formula; symmetry; system; functional; volume [Å³/atom]; measured
HfTiH₆; Pmna; -; r²SCAN; 6.3; -
Tm2WOs3; P63/mmc; no spin; PBE; 18.2; -
Th₂Ni₂Sn; Cmmm; -; r²SCAN; 21.9; -
MgNi₂O₄; I4₁/amd; -; r2SCAN+U; 10.0; -
CoTiO3; R-3; -; r2SCAN+rVV10; 10.1; volume 10.27 Å³/atom (diffraction)
Ti2Ru2Rh4B; Imm2; -; r²SCAN; 13.3; -
PbV2O6; C2/m; -; r2SCAN+rVV10; 14.5; -
Ti₂AgZn; P4/mmm; -; optB86b-vdW; 15.8; -
P₄S₃Br₂; Cm; -; r2SCAN+D4; 31.1; -
SrIrIn₄; Pmma; -; r²SCAN; 24.2; -
Eu2MgSiO6; Fm-3m; -; PBE; 10.8; -
Sr₃Tb₂Si₃O₁₂; Pnma; -; r²SCAN; 13.7; -